DFT results

r2SCAN gives Na2Ag3MgTe4 [P-3m1] a volumetric mass density of 5.40 g/cm³, an E$_{compound}$ − E$_{competing}$ phases of 27 meV/atom, a cohesive energy (E$_{coh}$) of 2.75 eV/atom and a density of states at the Fermi energy of 0.56 per eV per atom. r²SCAN+rVV10 gives LiCl·H2O [Pmma] a calculated smallest direct gap of 5.43 eV. HSE06 gives AmF$_{2}$ [Pnma] a calculated bandgap of 1.67 eV. HSE06 gives MoGaAl [Amm2] a calculated bandgap of 0.00 eV. HSEsol predicts that Mg$_{15}$AlTe$_{8}$Se$_{8}$ [Cm] has a calculated E$_{gap}$ with SO coupling of 1.38 eV, a volumetric mass density of 3.63 g/cm³ and an E$_{compound}$ − E$_{competing}$ phases of 68 meV/atom. r2SCAN predicts that Ti$_{2}$GaGeC(10$\bar{1}$) surface [P2$_{1}$/m] has a workfunction of 4.03 eV. r2SCAN gives YBi$_{3}$O$_{6}$ [I$\bar{4}$2m] a shear modulus of elasticity of 34 GPa and a Young's modulus of 86 GPa. r²SCAN+rVV10 gives (CO$_{2}$)(TeF$_{6}$)$_{2}$ [C2/m] a calculated smallest direct gap of 4.02 eV. HSE06 gives Ba3Y2F12 [P4/mbm] a calculated bandgap of 9.40 eV. r²SCAN+rVV10 predicts that KInSe$_{2}$ [I4/mcm] has an E$_{form}$ of -1.11 eV/atom. r²SCAN+rVV10 gives Cs12Cd6Te11 [Cm] a volume per atom of 45.0 Å³/atom. r2SCAN predicts that Nb$_{5}$Si$_{2}$N$_{8}$ [P$\bar{6}$m2] has an E$_{form}$ of -1.24 eV/atom. r²SCAN+U predicts that delafossite CuRhO2 [R-3m] has a compression modulus of 180 GPa. r2SCAN gives LaZr$_{5}$N$_{8}$ [P2$_{1}$/m] an E$_{form}$ of -1.61 eV/atom. r²SCAN+rVV10 predicts that Cs$_{2}$AgH$_{2}$I$_{2}$F$_{3}$(130) surface [C2] has a surface energy per unit area of 0.22 J/m2. In experiments on BiB3O6 (C2), the band gap is 4.55 eV (single crystal). HSE06 predicts that γ-bismuth triborate has a calculated bandgap of 4.84 eV. PBEsol predicts that KBa$_{12}$Sr$_{3}$Ir$_{8}$Ta$_{8}$O$_{48}$ [F$\bar{4}$3m] has a compression modulus of 195 GPa. r2SCAN predicts that Ac$_{3}$CBi [Pnma] has a total magnetic moment per atom of 0.00 μ_B/atom. r2SCAN predicts that RbReO$_{4}$ (rubidium perrhenate) [I4$_{1}$/a] has a hole self-trapping energy of 0.73 eV and a depth of the in-gap state of the self-trapped hole of 2.16 eV. r²SCAN+rVV10 gives Ti$_{6}$Ga$_{2}$C$_{3}$Bi$_{2}$ [P$\bar{3}$m1] a volume per atom of 15.8 Å³/atom. r²SCAN+U gives YbCo$_{7}$F$_{16}$ [C2] (remark: the magnetic order is undecided) a total magnetic moment per atom of 0.12 μ_B/atom. r2SCAN gives Co$_{3}$Ni$_{2}$BeGe$_{3}$ [P6$_{3}$/mcm] a volume per atom of 11.2 Å³/atom. r²SCAN+rVV10 predicts that Ac$_{3}$CuSiSe$_{7}$ [P6$_{3}$] has a total magnetic moment per atom of 0.00 μ_B/atom. HSE06 predicts that Pr$_{8}$BiV$_{4}$O$_{20}$(AsO$_{4}$)$_{3}$ [I$\bar{4}$2m] (remark: 4f levels left out) has a calculated bandgap of 3.76 eV.